- wurtzite-stannite HgCu2SiS4, Cu-site Sb, 1 in 8: r²SCAN+rVV10 calculated widest gap near the Fermi level 0.690 eV, calculated gap between filled and empty levels 0.690 eV
- Pb4SeTe3 in Pm: evGW0@r²SCAN calculated widest gap near the Fermi level 0.538 eV, calculated gap between filled and empty levels 0.538 eV
- ilmenite-type MgGeO3, Mg-site Co, 25% Co: HSE06 calculated widest gap near the Fermi level 4.580 eV, calculated gap between filled and empty levels 4.580 eV, net spin moment of the cell 3 μB, largest spin moment on one atom 2.673 μB; vs observed: undoped MgGeO3 (Pbca): optical gap 5.68 eV (polycrystal, 295 K, diffuse reflectance)
- CdS in Cm, monoclinic, Cd-site Hg (site 6 of 6), 1 in 18: PBEsol calculated widest gap near the Fermi level 0.921 eV, calculated gap between filled and empty levels 0.921 eV; vs observed: undoped CdS (hexagonal (greenockite)): band gap 2.42 eV (direct)
- 2H-WTe2 in P63/mmc: PBEsol calculated widest gap near the Fermi level 0.945 eV, calculated gap between filled and empty levels 0.945 eV; vs observed: WTe2 (Pmn21): band gap 0.07 eV (nanostructure, 1 layer, micro-focus laser ARPES at 30-40 K)
- In5AlP5As in Cm, Se substituting for P (site 1 of 5), 1 in 15: r²SCAN+SOC calculated widest gap near the Fermi level 1.036 eV, calculated gap between filled and empty levels 0.000 eV
- HfBa4O6 in R-3c, rhombohedral, Hf-site Sb, 1 in 4: revPBE0 calculated widest gap near the Fermi level 2.804 eV, calculated gap between filled and empty levels 1.689 eV, net spin moment of the cell 1 μB, largest spin moment on one atom 0.195 μB
- AlPtTcTi in F-43m, cubic: HSE06 calculated widest gap near the Fermi level 0.793 eV, calculated gap between filled and empty levels 0.793 eV
- beta′-MoO3: HISS calculated widest gap near the Fermi level 3.404 eV, calculated gap between filled and empty levels 3.404 eV; vs observed: MoO3 (orthorhombic layered, Pnma): band gap 3.0 eV
- CoB2SnO6 in R-3, rhombohedral, Sn-site Sb, 1 in 4: HSE06 (remark: doubtful) calculated widest gap near the Fermi level 1.524 eV
- SnCoNa2O4 in P2/m, monoclinic: evGW0@r²SCAN calculated widest gap near the Fermi level 2.494 eV, calculated gap between filled and empty levels 2.494 eV
- MnAgBr3 in C2/m, monoclinic: HSE06 calculated widest gap near the Fermi level 3.331 eV, calculated gap between filled and empty levels 3.331 eV, largest spin moment on one atom 4.554 μB